DFT results

Calculations on the aqueous complexation reaction [Ga(H2O)6]³⁺ + C2H3O2⁻ = [Ga(C2H3O2)(H2O)5]²⁺ + H2O (ligand, in any protonation state: acetate) with r2SCAN-D4/SMD//B3LYP-D4 with 12 explicit outer waters (remark: the same calculation in ωB97M-V/SMD missed its lab check; the method's mean absolute error on like measurements is 1.9 log units; a structure keeps a stray imaginary mode) yield a log10 of the stability constant at 25 °C of 4.8.

Calculations on BaAuSn3 (I4mm, No. 107) with DFT (r2SCAN) yield a length of lattice vector a of 5.059 Å and a cell length c of 11.183 Å. In experiments on BaAuSn3 (I4mm), a = 4.997, c = 11.111 Å (293 K, diffraction).

Calculations on a free-standing 1.02 nm diameter [001] nanowire of MoSi2 (I4/mmm) (48 atoms per repeat, as Mo16Si32, 300 K, current along the wire) with DFT (r2SCAN) (remark: not checked against measurements; the k-mesh may miscount a channel) yield a ballistic electrical conductance for a chemical potential shift of -0.2 eV of 7.48 G₀, a ballistic electrical conductance for a chemical potential shift of -0.1 eV of 5.87 G₀, a ballistic electrical conductance for a chemical potential shift of +0.1 eV of 4.36 G₀ and a ballistic electrical conductance for a chemical potential shift of +0.2 eV of 3.42 G₀.

With r2SCAN+rVV10, we obtain for a free-standing (001) film of 3 cation layers cut from rutile (P42/mnm) SnO2 (bare) (remark: not checked against measurements; the k-mesh can miss a band edge) an ionization energy averaged over both surfaces of 6.48 eV, an EA (average of both surfaces) of 5.51 eV and a computed E_gap (counting any surface states) of 0.97 eV.

Calculations on CH3C(ads) → CH3(ads) + C(ads) on Mo(111) with optB88-vdW//rev-vdW-DF2 (remark: not checked against measurements) yield a reaction energy for separately adsorbed reactants and products of 0.06 eV.

Calculations on Ge-O bond breaking by HCl(aq) in GeO2 modeled as a Ge(OH)3-OGeH3 cluster (3 more waters included explicitly, 1 mol dm⁻³ etchant with its components already associated, proceeds associatively) with LC-ωPBE-D3(BJ)/SMD//B3LYP-D4 (remark: this method missed its lab check) yield a free energy of activation ΔG_act (25 °C, max. rise from reactants or any prior minimum) of 32.4 kJ mol⁻¹ and a log10 of the Eyring rate constant per bond (s⁻¹) at 25 °C and 1 M preassociated etchant of 7.1.

Calculations on a Ga atom (neighbours O at 1.83, 1.83, 1.85 and 1.89 Å; nearest metal Ga at 2.87 Å; 2.71 Å from the defect) at interstitial H (charge 0; as H on metal; nearest metals Zn at 1.8 Å, Ga at 2.7 Å, Zn at 2.9 Å, In at 2.9 Å and In at 3.2 Å) in amorphous In-Ga-Zn oxide (In:Ga:Zn = 1:1:2) with HSE06 on r2SCAN geometries (remark: a learned potential made the glass; the structure isn't a minimum in HSE06; this method's Ga and In couplings were 30 to 70% too small in two measured radicals; the isotropic part lacks core polarization; this form is never the stable one in HSE06) yield a ⁶⁹Ga isotropic hyperfine coupling constant of -21.2 MHz, a principal value of A(⁶⁹Ga) with the smallest magnitude of -20.7 MHz, a ⁶⁹Ga hyperfine tensor eigenvalue of second-largest magnitude of -21.3 MHz and a gallium-69 principal hyperfine parameter A of largest magnitude of -21.6 MHz.

With RPBE//rev-vdW-DF2, we obtain for the step in which adsorbed CH3 and adsorbed O react to give adsorbed CH2 and adsorbed OH on Ru(0001) an energy barrier measured from the isolated adsorbed reactants of 1.52 eV.